First-principles data

| compound | symmetry | system | expt. | functional | remark | result |
|---|---|---|---|---|---|---|
| BeZnTe2 | R3m | +4.5% biaxial strain in the (0001) plane | - | HSE06 | - | calculated VBM–CBM gap 2.40 eV |
| TiSiC2 | P63mc | -4.5% biaxial strain in the (10-10) plane | - | PBEsol | - | strain-induced change in total energy 49.64 meV per atom; average in-plane stress (tensile positive) -15.42 GPa |
| Nb4Co | #87 | lattice parameters set to Nb4Rh values | - | SOGGA11 | - | calculated VBM–CBM gap 0.00 eV |
| wurtzite BP | - | - | BP (zinc-blende, F-43m): electronic permittivity = 8.2 | PBEsol | - | mean clamped-ion dielectric constant 9.259 |
| BaZnTe2O7 | Ama2 | -3% biaxial strain in the (001) plane | - | PBEsol | without LO-TO splitting | top zone-centre optical mode 790 cm-1 |
| SrCd2As2O8 | #148 | - | - | r²SCAN | - | formation energy per atom -1.77 eV per atom |
| TiCo4Ga | #216 | lattice parameters set to LuCo4Ga values | - | LDA (VWN) | - | total magnetic moment per atom 0.62 μB per atom |
| MoIr5 | Cmmm | - | - | MACE-MPA-0 (machine-learned potential) | - | lowest optical-branch frequency at the BZ center (negative for an imaginary mode) 99.56 cm-1 |
| HfSn2S5Se | #8 | uniaxially strained by -3% along [001] | - | HSE06+D3(BJ) | - | calculated direct band gap 1.695 eV |
| SrYIn4 | #119 | - | - | SevenNet-0 (machine-learned potential) | - | formation energy per atom -0.34 eV per atom |
| AuAs | P-3m1 | - | - | r²SCAN | - | density of states N(E) averaged over approximately EF ± 0.2 eV 0.380 states/eV per atom; intraband plasma frequency ωp (isotropic average) 6.156 eV; intraband plasma frequency ωp (E ∥ ab) 6.583 eV; c-axis unscreened plasma energy 5.198 eV; bulk resistivity × MFP, directional mean 12.41 10⁻¹⁶ Ω m²; product of resistivity and electron mean free path in the ab plane 11.03 10⁻¹⁶ Ω m² |
| CuAu-ordered CuInS2 | #115 | +3% biaxial strain in (100), no Poisson relaxation | - | r²SCAN | - | strain-induced change in total energy 18.98 meV per atom; average in-plane stress (tensile positive) 4.466 GPa |
| Cu2TeI6 | #148 | - | - | HSE06+D3(BJ) | - | compression modulus 21 GPa |
| Au7Cu | #69 | - | - | PET-OMAD-S (machine-learned potential) | - | lowest optical-branch frequency at the BZ center (negative for an imaginary mode) 43.90 cm-1 |
| Zr2TiNi | #123 | - | - | r²SCAN | - | density of states N(E) averaged over approximately EF ± 0.2 eV 1.012 states/eV per atom; average vF 2.822 10⁵ m/s; intraband plasma frequency ωp (isotropic average) 3.948 eV; intraband plasma frequency ωp (E ∥ ab) 4.110 eV; c-axis unscreened plasma energy 3.600 eV; bulk resistivity × MFP, directional mean 11.15 10⁻¹⁶ Ω m² |
| AuCu | #141 | - | - | PBEsol | without LO-TO splitting | top zone-centre optical mode 181 cm-1 |
| Ag2Al | #12 | - | - | r²SCAN | without LO-TO splitting | top zone-centre optical mode 245 cm-1 |
| Hg2GaAl | #12 | - | - | PBEsol | - | density of states N(E) averaged over approximately EF ± 0.2 eV 0.377 states/eV per atom; isotropic shear modulus μ (Hill approximation) 16.18 GPa; E_Hill 44.45 GPa; VRH Poisson's ratio 0.374; polycrystalline longitudinal sound velocity 2.790 km s⁻¹; transverse wave speed cT in a polycrystalline solid 1.254 km s⁻¹ |
| NbSnS2Se2 | #187 | under an applied pressure of 1.5 GPa | - | HSE06+D3(BJ) | - | calculated VBM–CBM gap 0.00 eV |
| Ga3AlBP5 | R3m | -2.25% uniaxial strain along [11-20] | - | r²SCAN | - | V/N 18.4 Å^3/atom |
| ScInW2N6 | Pm | -3% biaxial strain in the (100) plane, other dimensions held | - | r²SCAN | - | lowest optical-branch frequency at the BZ center (negative for an imaginary mode) 54.10 cm-1 |
| YInAl2N4 | #82 | - | - | HSE06 | doubtful | hole eff. mass (directional harmonic avg.) 1.275 m_e |
| Ta3AlC2 | P63/mmc | - | volume = 13.32 Å³/atom (293 K, diffraction) | r2SCAN+SOC | - | V/N 13.2 Å^3/atom |
| Al2NP | #160 | -1.2% (0001) biaxial strain | - | SCAN0 | - | calculated VBM–CBM gap 1.13 eV |
| MoSi | #221 | - | - | PBEsol+DMFT | - | highest long-lived on-site d-electron moment in the paramagnetic (PM) phase 0.219 μB; largest instantaneous d-shell magnetic moment 1.756 μB; quasiparticle mass enhancement 1.166 |
| SrGeF6 | #225 | -2.4% (111) biaxial strain | - | rev-vdW-DF2 | - | strain-induced change in total energy 2.635 meV per atom; average in-plane stress (tensile positive) -0.797 GPa |
| Ca2SiGe3O10 | P-1 | - | - | PBEsol | - | effective mass of electrons 0.36 m_e |
| NiAlP | F-43m | - | - | AM05 | - | elastic stiffness constant C44 79.28 GPa; intraband plasma frequency ωp (isotropic average) 3.156 eV; bulk resistivity × MFP, directional mean 28.14 10⁻¹⁶ Ω m²; VRH Poisson's ratio 0.345; polycrystalline longitudinal sound velocity 6.685 km s⁻¹; transverse wave speed cT in a polycrystalline solid 3.250 km s⁻¹ |
| AuO2F6 | P-1 | - | volume = 13.27 Å³/atom (diffraction) | rVV10 | - | V/N 13.2 Å^3/atom |
| Sn3SSe5 | #146 | - | - | r2SCAN+rVV10 | - | effective mass of electrons 0.34 m_e |
| NbOsSb | #216 | - | - | revTPSS | - | formation energy per atom -0.21 eV per atom |
| TiS2 | I4/m | - | TiS2 (P-3m1): thermal conductivity = 4.3 W/(m K) (single crystal, 300 K, total, Ti self-intercalated crystal), thermal conductivity = 4.2 W/(m K) (single crystal, 3.4e+20 carriers per cm³, in the basal plane, 300 K, n-type, lattice part, electronic part subtracted by Wiedemann-Franz, parallel thermal conductance), thermal conductivity = 4.2 W/(m K) (single crystal, along c, 300 K, lattice part, near-stoichiometric) | r²SCAN | - | lowest optical-branch frequency at the BZ center (negative for an imaginary mode) 79.53 cm-1; Tr(κL)/3 at room temperature 5.445 W/(m K); basal-plane (⊥ c) lattice thermal conductivity at room temperature 3.631 W/(m K); κL along the c axis at room temperature 9.073 W/(m K); directionally averaged lattice thermal conductivity at room temperature without isotope scattering 5.465 W/(m K) |